First-principles data

HSE06@PBE run on Ga₃P₂Sb in I-4m2, in the Ga₃P₂As lattice finished: theoretical band gap = 1.28 eV [experiment: Ga3P2Sb (alloy, F-43m): band gap 1.7 eV (film, spectroscopic ellipsometry)]
hybrid DFT (HSE06) run on rock-salt CaO in Fm-3m, +2.4% biaxial strain in the (001) plane finished: theoretical band gap = 5.09 eV [experiment: unstrained CaO (NaCl type, Fm-3m): band gap 7.0 eV (approximate value)]